Computed values

Calculations on Al5As4Sb (Imm2) with DFT-r2SCAN yield a volume of 24.1 Å³ per atom.

With MACE-MPA-0 (machine-learned potential), we obtain for Ta4CoCu3Al4 (Amm2) (at 5 GPa) a volume of 14.1 Å³ per atom.

Calculations on Sb2PTe3 (Cm) with r²SCAN+D3(BJ) yield a volume of 30.2 Å³ per atom.

Calculations on La2GaAl2Sn (P-6m2) (P-6m2 order with 62% unlike pairs) with DFT-PBEsol yield a volume of 24.8 Å³ per atom.

With EAM (force field), we obtain for FeCu2 (Fmmm) (-0.75% biaxial strain in the (001) plane) (remark: not the ground state) a volume of 11.9 Å³ per atom.

With DFT-HSE06, we obtain for Pt7Ge3Si (P-6m2) a volume of 15.8 Å³ per atom.

With DFT-PBEsol, we obtain for Ru2NiAl3 (P4/mmm) (-0.8% uniaxial strain along [001]) a volume of 12.7 Å³ per atom.

With DFT-PBEsol, we obtain for Sn2AsP (Amm2) a volume of 23.0 Å³ per atom.

With PBE+U, we obtain for Gd5Ga2P (Amm2) a volume of 26.1 Å³ per atom.

With PET-OMAD-S (machine-learned potential), we obtain for β-FeSi2 (at 2 GPa) a volume of 12.0 Å³ per atom. Experiment gives FeSi2 (Cmce) at ambient pressure a volume of 12.54 Å³/atom (diffraction).

Calculations on Nb8Ru3Zn (P4/mmm) with BEEF-vdW yield a volume of 16.8 Å³ per atom.

With DFT-PBEsol, we obtain for Ir3Ni4 (Imm2) a volume of 12.1 Å³ per atom.